[MS2] DyCuGe in P63mc: volume per atom = 18 Å^3/atom
[PBE0] erbium disilicide (ErSi2) in P6/mmm: volume per atom = 18 Å^3/atom
[GGA-PBEsol] Cr3Si-type triniobium aluminide: volume per atom = 17 Å^3/atom
[r2SCAN, at 300 K with vibrations] wolframite indium niobate: volume per atom = 12 Å^3/atom; vs observed: volume = 11.96 Å³/atom (diffraction)